Calculated properties

- rock-salt barium sulphide (Fm-3m, no. 225): RPBE shear modulus (isotropic average) 22.6 GPa, aggregate Young's modulus 56.4 GPa, isotropic Poisson's ratio 0.246, stiffness matrix element C11 76.4 GPa, stiffness matrix element C12 17.3 GPa, stiffness matrix element C13 17.3 GPa
- Na2MoO4 (Fd-3m): optB88-vdW unit-cell parameter a 9.110 Å; vs expt.: a = 9.108 Å (spinel, 298 K)
- α-beryllium hydride: MS2 bulk elastic modulus 26 GPa
- tetragonal Sr2CdGe2OS6 (P-421m, no. 113): HSE06+D3 computed min. direct gap 3.80 eV; vs expt.: band gap 2.95 eV (tetragonal)
- tetragonal mercury(I) fluoride (I4/mmm, no. 139): revPBE V/N 24.0 Å³/atom; vs expt.: volume 18.25 Å³/atom (diffraction)
- orthorhombic titanium monoboride (Pnma, no. 62): SCAN magnetization M 0.00 Bohr magnetons per atom
- ZrMo2 Laves phase: BEEF-vdW magnetization M 0.00 Bohr magnetons per atom
- orthorhombic CePt (Cmcm, no. 63): revPBE spin moment per Ce atom 0.59 μ_B
- delafossite cuprous chromite: r²SCAN (remark: without LO-TO splitting) maximum zone-center phonon frequency (no LO-TO splitting) 700 cm⁻¹; vs expt.: highest zone-centre phonon 702.7 cm⁻¹ (3-layer polytype, powder, Raman)
- monoclinic zirconium triselenide (P21/m, no. 11), on the r2SCAN+rVV10 structure: DD-r2SCANH with spin-orbit coupling computed min. direct gap 1.39 eV
- orthorhombic gadolinium monosilicide (Pnma, no. 62): BLYP (remark: in its own antiferromagnetic order) magnetization M 0.00 Bohr magnetons per atom; vs expt.: saturation moment per atom 3.65 μB (single crystal, in a saturating field, 4.2 K, pulsed-field magnetization up to 40 T)
- full-Heusler Ru2TiSi: r²SCAN E_f -0.97 eV/atom
- tetragonal BiOCl (P4/nmm): r2SCAN+rVV10 frequency of the highest optical mode at Γ with LO–TO splitting 543 cm⁻¹
- tetragonal europium vanadate (I41/amd, no. 141): vdW-DF3-opt2 magnetization M 1.00 Bohr magnetons per atom
- orthorhombic BaBr2 (Pnma): revPBE+D3 E_f -2.32 eV/atom; vs expt.: formation enthalpy -758 kJ/mol (PbCl2 type)
- orthorhombic tetrapotassium hexaniobate (Pna21, no. 33): revPBE V/N 16.7 Å³/atom; vs expt.: volume 15.55 Å³/atom (diffraction)
- corundum (aluminum oxide): r2SCAN, Reuss's bound at 300 K bulk elastic modulus 247 GPa; vs expt.: bulk modulus 250 GPa (corundum)
- germanium: vdW-DF-cx shear modulus (isotropic average) 48.1 GPa, aggregate Young's modulus 116 GPa, isotropic Poisson's ratio 0.209, stiffness matrix element C11 113 GPa, stiffness matrix element C12 43.4 GPa, stiffness matrix element C13 43.4 GPa; vs expt.: shear modulus 56.4 GPa (treated as isotropic solid), Young's modulus 141 GPa (single crystal), Poisson's ratio 0.278 (close to -s12/s11, cube-axis value), C11 124 GPa (diamond, 298 K, ultrasound), C12 48 GPa (single crystal, 300 K)
- rock-salt strontia: r2SCAN+rVV10 V/N 17.0 Å³/atom; vs expt.: volume 14.99 Å³/atom (diffraction)
- Pd2Si (P-62m): r²SCAN atomization energy per atom 4.97 eV/atom
- monoclinic Li3NiCoMnO6 (C2, no. 5): revPBE (remark: the highest polar mode's) zone-centre transverse optical phonon frequency 554 cm⁻¹
- orthorhombic YCu2 (Imma, no. 74): RPBE bulk elastic modulus 72 GPa
- Nb4AlC3 (P63/mmc): OFR2 shear modulus (isotropic average) 150 GPa, aggregate Young's modulus 370 GPa, isotropic Poisson's ratio 0.228, stiffness matrix element C11 434 GPa, stiffness matrix element C12 129 GPa, stiffness matrix element C13 139 GPa; vs expt.: shear modulus 127 GPa (413 MAX phase), Young's modulus 306 GPa (413 MAX phase), Poisson's ratio 0.2 (413 MAX phase)
- calcite-type gallium borate (R-3c, no. 167): HSE computed min. direct gap 6.24 eV